Computed values

1. monoclinic Rb₃Mo₁₀O₃₀ (space group C2/m, #12): r²SCAN+U log moment slope with log volume 0.08, hydrostatic bulk modulus 31.9 GPa
2. Co5Si (space group Cmmm): r2SCAN log moment slope with log volume 0.61, hydrostatic bulk modulus 212 GPa
3. tetragonal Zr₂Co (space group I4/mcm, #140): r2SCAN log moment slope with log volume 4.95, hydrostatic bulk modulus 107 GPa [experiment: bulk modulus 100 GPa (tetragonal CuAl2-type, 303 K, high-pressure synchrotron XRD)]
4. cubic CoMn₂S₄ (space group Fd3̄m, #227): r2SCAN log moment slope with log volume 0.72, hydrostatic bulk modulus 75.3 GPa